Simulation summary

At the r²SCAN level, Zn₄MgSSe₄ (R3m, no. 160) shows a calculated largest eigenvalue gap in the neighborhood of the Fermi level of 2.002 eV and a calculated occupied-unoccupied gap of 2.002 eV.
At the PBE level, a neutral Sc-on-Y antisite in InScY₂N₄ (Pmmm, no. 47) (32 atoms/cell) shows a calculated largest eigenvalue gap in the neighborhood of the Fermi level of 0.669 eV and a calculated occupied-unoccupied gap of 0.669 eV.
According to B3LYP, the neutral S vacancy (site 2 of 3) in NiMnP₂S₆ (C2, no. 5) (30 atoms/cell) has a calculated largest eigenvalue gap in the neighborhood of the Fermi level of 1.483 eV, a calculated occupied-unoccupied gap of 1.483 eV, a total magnetization of the cell of 9 Bohr magnetons and a largest atomic spin magnetic moment of 4.374 Bohr magnetons.
In experiments on undoped BAs (F-43m), the band gap is 1.8 eV (approximate value). According to rSCAN, a substitutional Ge impurity at the As site in cubic boron arsenide (F4̄3m, no. 216) (substituted fraction x = 1/16) (remark: doubtful: the k-points may have missed a band edge, or a crossing of bands) has a calculated largest eigenvalue gap in the neighborhood of the Fermi level of 1.392 eV.
At the PBE+D3(BJ) level, zinc metasilicate (R32, no. 155) shows a calculated largest eigenvalue gap in the neighborhood of the Fermi level of 2.934 eV and a calculated occupied-unoccupied gap of 2.934 eV.
At the WC level, Ag substituting for Mg in MgSbF5 (P21/c) (1 in 4) shows a calculated largest eigenvalue gap in the neighborhood of the Fermi level of 3.662 eV and a calculated occupied-unoccupied gap of 0.291 eV.
At the HSE06 level, Hf2Sn6PS15 (Cm) (close pair) shows a calculated largest eigenvalue gap in the neighborhood of the Fermi level of 1.067 eV and a calculated occupied-unoccupied gap of 1.067 eV.
At the HSE03 level, a substitutional Se impurity at the I site in ScBaO₂I (C2/c, no. 15) (substituted fraction x = 1/6) shows a calculated largest eigenvalue gap in the neighborhood of the Fermi level of 2.350 eV, a calculated occupied-unoccupied gap of 0.990 eV, a total magnetization of the cell of 1 Bohr magnetons and a largest atomic spin magnetic moment of 0.725 Bohr magnetons.
As measured, undoped PtS (P42/mmc) has a band gap of 1.4 eV (powder, diffuse reflectance). At the r²SCAN level, As substituting for S in PtS (P42/mmc) (under -0.75% of biaxial strain in the (001) plane, 12.5% As) shows a calculated largest eigenvalue gap in the neighborhood of the Fermi level of 0.337 eV and a calculated occupied-unoccupied gap of 0.000 eV.
At the HSE06 level, CaFCl (P4/nmm, no. 129) (at a (001) biaxial strain of +0.75%) shows a calculated largest eigenvalue gap in the neighborhood of the Fermi level of 7.204 eV and a calculated occupied-unoccupied gap of 7.204 eV.
As measured, ZnO (adamantine, P63mc) has a band gap of 3.3 eV (300 K). At the rev-vdW-DF2 level, BCT-zinc oxide shows a calculated largest eigenvalue gap in the neighborhood of the Fermi level of 0.793 eV and a calculated occupied-unoccupied gap of 0.793 eV.
According to HSE06, GeSi₇ (R3m, no. 160) has a calculated largest eigenvalue gap in the neighborhood of the Fermi level of 1.146 eV and a calculated occupied-unoccupied gap of 1.146 eV.
At the GFN1-xTB (tight binding) level, a neutral P-on-B antisite (next to 3 N and 1 P) in B2NP (R3m) (28-atom cell) shows a calculated largest eigenvalue gap in the neighborhood of the Fermi level of 0.664 eV and a calculated occupied-unoccupied gap of 0.664 eV.
At the PBE+D3(BJ) level, a substitutional Al impurity at the Si site in GeSi₂O₆ (C2, no. 5) (12.5% Al doping) shows a calculated largest eigenvalue gap in the neighborhood of the Fermi level of 4.366 eV and a calculated occupied-unoccupied gap of 0.025 eV.
At the GFN1-xTB (tight binding) level, a substitutional In impurity at the Sn site in SnSi₃C₄ (P3m1, no. 156) (substituted fraction x = 1/4) shows a calculated largest eigenvalue gap in the neighborhood of the Fermi level of 1.583 eV and a calculated occupied-unoccupied gap of 0.000 eV.
According to PBE, the neutral Pt vacancy in a sheet of platinum disulfide (36 atoms/cell) has a calculated largest eigenvalue gap in the neighborhood of the Fermi level of 0.931 eV and a calculated occupied-unoccupied gap of 0.133 eV.